Q: What does AK13 give for a neutral V_{P} center (next to 4 In) in ordered In0.875Al0.125P0.5As0.5 (space group Cmm2, No. 35) (supercell of 32 atoms)?
A: The calculated largest eigenvalue gap in the neighborhood of the Fermi level is 0.342 eV and the calculated E_LUMO − E_HOMO is 0.000 eV.

Task: estimate the r2SCANh result for a F_{O} center (site 2 of 2) in VMg5O6 (space group C2/m, No. 12) (substituted fraction x = 1/18).
Answer: calculated largest eigenvalue gap in the neighborhood of the Fermi level 1.122 eV, calculated E_LUMO − E_HOMO 1.122 eV, total spin magnetic moment of the cell 10 μ_B and largest single-site spin moment (m_max) 2.646 μ_B

Q: What does HISS give for IrFr4O4 (space group C2/m, No. 12) (remark: not the ground state)?
A: The calculated largest eigenvalue gap in the neighborhood of the Fermi level is 2.641 eV, the calculated E_LUMO − E_HOMO is 2.641 eV and the largest single-site spin moment (m_max) is 1.514 μ_B.

Q: What does hybrid DFT (HSE06) give for TaLaN2O (space group Pmc21, No. 26)?
A: The calculated largest eigenvalue gap in the neighborhood of the Fermi level is 2.080 eV and the calculated E_LUMO − E_HOMO is 2.080 eV.
In the lab, TaLaN2O (monoclinic perovskite, C2/m) shows a band gap of 1.95 eV (powder, UV-vis diffuse reflectance).

Task: estimate the hybrid DFT (HSE06) result for Ga5NP2As2 (space group Imm2, No. 44).
Answer: calculated largest eigenvalue gap in the neighborhood of the Fermi level 0.614 eV and calculated E_LUMO − E_HOMO 0.614 eV

Task: estimate the TM result for a Ru_{Y} center in fergusonite NbYO4 (space group C2/c, No. 15) (substituted fraction x = 1/4).
Answer: calculated largest eigenvalue gap in the neighborhood of the Fermi level 0.568 eV and calculated E_LUMO − E_HOMO 0.568 eV
Experiment gives undoped NbYO4 (C2/c) an optical gap of 4.3 eV (luminescence excitation spectrum).

Task: estimate the hybrid DFT (HSE06) result for Ge substituting for N (site 5 of 6) in BaN6 (space group P21/m) (1 in 48).
Answer: calculated largest eigenvalue gap in the neighborhood of the Fermi level 2.212 eV, calculated E_LUMO − E_HOMO 2.212 eV, total spin magnetic moment of the cell 1 μ_B and largest single-site spin moment (m_max) 0.644 μ_B

Task: estimate the hybrid DFT (HSE06) result for a neutral Mg interstitial in MgV2O6 (space group C2/m) (27-atom cell) (remark: doubtful: the cell isn't fully relaxed).
Answer: calculated largest eigenvalue gap in the neighborhood of the Fermi level 2.047 eV, calculated E_LUMO − E_HOMO 2.047 eV, total spin magnetic moment of the cell 2 μ_B and largest single-site spin moment (m_max) 0.761 μ_B

Q: What does hybrid DFT (HSE06) give for an As_{P} center in Mg2BaP2O8 (space group R-3, No. 148) (12.5% As-doped)?
A: The calculated largest eigenvalue gap in the neighborhood of the Fermi level is 6.972 eV and the calculated E_LUMO − E_HOMO is 6.972 eV.

Task: estimate the hybrid DFT (HSE06) result for a neutral P_{Ga} center (site 3 of 4) in Al3Ga4P4As3 (space group Cm, No. 8) (supercell of 42 atoms).
Answer: calculated largest eigenvalue gap in the neighborhood of the Fermi level 1.111 eV and calculated E_LUMO − E_HOMO 0.701 eV

Task: estimate the r2SCAN+D4 result for Ga2Al4P3As3 (space group P3m1).
Answer: calculated largest eigenvalue gap in the neighborhood of the Fermi level 1.541 eV and calculated E_LUMO − E_HOMO 1.541 eV

Q: What does DFT (PBEsol) give for TiRuAl2 (space group F-43m)?
A: The calculated largest eigenvalue gap in the neighborhood of the Fermi level is 0.491 eV and the calculated E_LUMO − E_HOMO is 0.491 eV.

Task: estimate the DFT (PBEsol) result for a neutral V_{H} center (site 2 of 2) in CsH4AlO2F4 (space group C2/c, No. 15) (supercell of 24 atoms).
Answer: calculated largest eigenvalue gap in the neighborhood of the Fermi level 5.714 eV and calculated E_LUMO − E_HOMO 0.719 eV

Q: What does r2SCAN0 give for a neutral V_{Sn} center in ordered CdSnP0.5Sb1.5 (space group C2, No. 5) (supercell of 32 atoms)?
A: The calculated largest eigenvalue gap in the neighborhood of the Fermi level is 1.221 eV and the calculated E_LUMO − E_HOMO is 1.221 eV.

Q: What does DFT (PBEsol) give for Ag substituting for Cd in wurtzite-stannite Cu2CdGeS4 (space group Pmn21) (1 in 4)?
A: The calculated largest eigenvalue gap in the neighborhood of the Fermi level is 0.535 eV and the calculated E_LUMO − E_HOMO is 0.000 eV.
When undoped Cu2CdGeS4 (orthorhombic wurtzite-like, Pmn21) is measured, the band gap is 2.05 eV (quoted from earlier experiment).

Q: What does hybrid DFT (HSE06) give for Na5CuO2S (space group P4/mmm)?
A: The calculated largest eigenvalue gap in the neighborhood of the Fermi level is 3.157 eV and the calculated E_LUMO − E_HOMO is 3.157 eV.

Q: What does r2SCAN+rVV10 give for a Re_{Ga} center in GaS (space group R-3m, No. 166) (substituted fraction x = 1/14)?
A: The calculated largest eigenvalue gap in the neighborhood of the Fermi level is 0.850 eV and the calculated E_LUMO − E_HOMO is 0.850 eV.
Measurements on GaS (3-layer polytype, R-3m) find a band gap of 2.55 eV (film, room-temperature photoluminescence).

Q: What does r2SCANh give for P substituting for Se in PbB2Se4 (space group I422) (1 in 16)?
A: The calculated largest eigenvalue gap in the neighborhood of the Fermi level is 1.506 eV, the calculated E_LUMO − E_HOMO is 0.569 eV, the total spin magnetic moment of the cell is 1 μ_B and the largest single-site spin moment (m_max) is 0.252 μ_B.

Q: What does rVV10 give for ordered MoS0.25Te1.75 (space group P1, No. 1)?
A: The calculated largest eigenvalue gap in the neighborhood of the Fermi level is 0.468 eV and the calculated E_LUMO − E_HOMO is 0.468 eV.

Task: estimate the TASK result for a Na_{Al} center in zincblende AlSb (substituted fraction x = 1/16) (remark: doubtful: the moment doesn't fit the electron count, so bands are partly filled on this k-mesh).
Answer: calculated largest eigenvalue gap in the neighborhood of the Fermi level 1.899 eV and calculated E_LUMO − E_HOMO 0.000 eV
When undoped AlSb (zincblende, F-43m) is measured, the band gap is 1.62 eV.

Q: What does TM give for RbCsTe (space group P4/nmm, No. 129)?
A: The calculated largest eigenvalue gap in the neighborhood of the Fermi level is 1.732 eV and the calculated E_LUMO − E_HOMO is 1.732 eV.

Task: estimate the hybrid DFT (HSE06) result for a Pb_{Ge} center in Ag2GeSeTe2 (space group Cm, No. 8) (substituted fraction x = 1/6).
Answer: calculated largest eigenvalue gap in the neighborhood of the Fermi level 0.443 eV and calculated E_LUMO − E_HOMO 0.443 eV

Task: estimate the AM05 result for a neutral V_{Pb} center (site 3 of 4) in Sn3Pb4S7 (space group Imm2, No. 44) (supercell of 28 atoms).
Answer: calculated largest eigenvalue gap in the neighborhood of the Fermi level 0.325 eV and calculated E_LUMO − E_HOMO 0.325 eV

Q: What does r2SCAN0 give for a Sb_{Bi} center in BiInRbH (space group R3m, No. 160) (substituted fraction x = 1/8)?
A: The calculated largest eigenvalue gap in the neighborhood of the Fermi level is 1.319 eV and the calculated E_LUMO − E_HOMO is 1.319 eV.

Q: What does DD-r2SCANH give for MoBr3 (space group Pmmn, No. 59)?
A: The calculated largest eigenvalue gap in the neighborhood of the Fermi level is 3.567 eV, the calculated E_LUMO − E_HOMO is 3.567 eV and the largest single-site spin moment (m_max) is 2.176 μ_B.

Task: estimate the SCAN+rVV10 result for a Ge_{Te} center in AlAgTe2 (space group I-42d, No. 122) (substituted fraction x = 1/16).
Answer: calculated largest eigenvalue gap in the neighborhood of the Fermi level 1.003 eV and calculated E_LUMO − E_HOMO 0.445 eV
Experiment gives undoped AlAgTe2 (I-42d) a band gap of 2.27 eV (300 K, room-temperature measurement quoted from Tell et al.).

Q: What does TASK give for K substituting for Rb (site 1 of 2) in RbSe (space group P31m) (1 in 18)?
A: The calculated largest eigenvalue gap in the neighborhood of the Fermi level is 1.949 eV and the calculated E_LUMO − E_HOMO is 1.949 eV.

Task: estimate the DSH result for Cd6S2Se3Te (space group P31m, No. 157).
Answer: calculated largest eigenvalue gap in the neighborhood of the Fermi level 2.238 eV and calculated E_LUMO − E_HOMO 2.238 eV

Task: estimate the HSE06+D3(BJ) result for a Sb_{Te} center (next to 3 Al) in ordered Ga0.75Al0.25Te0.25Se0.75 (space group P3m1, No. 156) (substituted fraction x = 1/6) (remark: doubtful).
Answer: calculated largest eigenvalue gap in the neighborhood of the Fermi level 0.849 eV

Q: What does hybrid DFT (HSE06) give for a neutral V_{In} center (site 2 of 4) in Ga2In4PAs5 (space group P1, No. 1) (supercell of 36 atoms)?
A: The calculated largest eigenvalue gap in the neighborhood of the Fermi level is 0.504 eV and the calculated E_LUMO − E_HOMO is 0.000 eV.

Q: What does hybrid DFT (HSE06) give for a Cd_{Y} center in M'-type TaYO4 (substituted fraction x = 1/4)?
A: The calculated largest eigenvalue gap in the neighborhood of the Fermi level is 4.954 eV, the calculated E_LUMO − E_HOMO is 0.000 eV, the total spin magnetic moment of the cell is 1 μ_B and the largest single-site spin moment (m_max) is 0.182 μ_B.
Measurements on TaYO4 (P2/c) find an optical gap of 5.1 eV (at an unstated temperature, from absorption and luminescence, on a powder).

Q: What does DD-RSH-CAM give for a neutral V_{Ga} center (site 2 of 3) in ordered In0.5Ga0.375Al0.125P (space group Pm, No. 6) (supercell of 32 atoms) (remark: doubtful)?
A: The calculated largest eigenvalue gap in the neighborhood of the Fermi level is 1.257 eV, the total spin magnetic moment of the cell is 0.250 μ_B and the largest single-site spin moment (m_max) is 0.059 μ_B.